Computed values

Crystal & Space group & System & Theory & Remark & Highest zone-center phonon [cm⁻¹] & measured \\
\hline
Cu2 Zn1 Zr1 & Fm$\bar{3}$m & - & DFT-PBEsol & without LO-TO splitting & 224 & - \\
ZnCdSn2P3As & P1 & +2% biaxial strain in the (001) plane & MACE-MPA-0 (machine-learned potential) & without LO-TO splitting & 312 & - \\
Co1 Na1 O2 & P4/nmm & - & HISS & not the ground state; without LO-TO splitting & 871 & Co1 Na1 O2 (alpha, three-layer hexagonal cell, R-3m): highest zone-centre phonon = 586.4 cm⁻¹ (powder, 300 K, Raman) \\
ordered CsSr$_{0.5}$Ca$_{0.5}$Br$_{3}$ & Fm$\bar{3}$m & - & hybrid DFT (HSE06) & without LO-TO splitting & 199 & - \\
ordered Ga$_{0.4}$Al$_{0.6}$As & Cm & under uniaxial strain of -2.4% in the [100] direction, other dimensions fixed & DFT (r2SCAN) & without LO-TO splitting & 383 & - \\
Ge1 Ni2 & P6$_{3}$/mmc & - & DFT (r2SCAN) & without LO-TO splitting & 297 & - \\
half-Heusler TaRhSn & - & - & DFT (r2SCAN) & without LO-TO splitting & 223 & - \\
Cu2 In1 & C2/c & - & CHGNet 0.3.0 (machine-learned potential) & without LO-TO splitting & 152 & - \\
Al3 As5 B2 & Imm2 & (100)-plane biaxial strain: +3%, cell clamped out of plane & hybrid DFT (HSE06) & without LO-TO splitting & 578 & - \\
Pt2 S2 Se4 Ti1 & C2/m & - & HSE06+D3(BJ) & without LO-TO splitting & 342 & - \\
C1 N1 Zr4 & I$\bar{4}$m2 & - & PET-OMAD-S (machine-learned potential) & without LO-TO splitting & 579 & - \\
MgCdS2 & P4/mmm & - & hybrid DFT (HSE06) & without LO-TO splitting & 275 & - \\
Nb1 Ni1 & P4/mmm & - & HISS & without LO-TO splitting & 244 & - \\
Cl4 Rb2 Zn1 & I4/mmm & fixed Rb$_{2}$CdCl$_{4}$ cell & DFT (r2SCAN) & without LO-TO splitting & 239 & - \\
F6 Mn1 Ti1 & Fm$\bar{3}$m & - & AM05 & without LO-TO splitting & 621 & - \\
ordered MgSe$_{0.8}$Te$_{0.2}$ & R3m & - & hybrid DFT (HSE06) & without LO-TO splitting & 331 & - \\
Ge1 Li2 Pb1 S2 Se2 & Fmm2 & - & DFT (r2SCAN) & without LO-TO splitting & 385 & - \\
B2 O6 Sn1 Ti1 & R$\bar{3}$ & - & DFT-PBEsol & without LO-TO splitting & 1209 & - \\
TiAlH6 (titanium aluminum hydride) & R-3 & lattice fixed to that of CrAlH6 & DFT (r2SCAN) & doubtful: the run may have ended in a false, metastable or unconverged electronic or spin state; without LO-TO splitting & 2189 & - \\
Cl2 K1 & I4/mmm & fixed RbCl$_{2}$ cell & DFT (r2SCAN) & without LO-TO splitting & 387 & - \\
Cd2 Te3 Zn1 & P3m1 & (0001)-plane biaxial strain: +1%, cell clamped out of plane & SevenNet-0 (machine-learned potential) & without LO-TO splitting & 154 & - \\
N1 V2 & Pnnm & - & HSEsol & without LO-TO splitting & 703 & - \\
Ca1 Rh1 Sn1 & P4/nmm & - & hybrid DFT (HSE06) & without LO-TO splitting & 210 & - \\
Hg1 Pb2 Se4 Sn1 & R$\bar{3}$m & - & DFT-PBEsol & without LO-TO splitting & 147 & - \\
Cu1 Lu1 Si1 & P6$_{3}$mc & - & DFT (r2SCAN) & without LO-TO splitting & 331 & - \\
Al4 O7 Sr1 & C2/c & under uniaxial strain of +2% in the [010] direction, other dimensions fixed & DFT (r2SCAN) & without LO-TO splitting & 940 & - \\
trigonal BaSi$_{2}$ & - & +2.4% uniaxial deformation along [0001] & PET-OMat-S (machine-learned potential) & without LO-TO splitting & 401 & BaSi2 (orthorhombic, Pnma): highest zone-centre phonon = 486 cm⁻¹ (film, Raman microscopy) \\
Mo2 Se6 W1 & Cm & at 0.5 gigapascals & r2SCAN+D3(BJ) & without LO-TO splitting & 347 & - \\
CdGa4P4Se & R3m & -0.5% uniaxial strain along [0001] & DFT (r2SCAN) & without LO-TO splitting & 377 & - \\
Ra3 S4 Sr1 & Cmmm & - & DFT-PBEsol & without LO-TO splitting & 235 & - \\
Heusler Co2MnGa & Fm-3m & +1.6% uniaxial strain along [110], other dimensions held & MACE-MPA-0 (machine-learned potential) & without LO-TO splitting & 221 & Co2MnGa (Fm-3m): highest zone-centre phonon = 260 cm⁻¹ (film, room-temperature infrared reflectance and transmittance) \\
C1 Ta2 Zr1 & Cmmm & +1% (001) biaxial strain & DFT-PBEsol & without LO-TO splitting & 747 & - \\